First-principles data

compound	space group	case	experiment	theory	atomic volume [Å³ per atom]
Ge5S2Se4Te4	P3m1	-	-	r2SCAN+D3(BJ)	24
4BS (Pb<sub>5</sub>SO<sub>8</sub>)	-	(001)-plane biaxial strain: +1%	unstrained Pb5SO8 (P21/c): volume = 17.52 Å³/atom (diffraction)	PET-OMAD-S (machine-learned potential)	18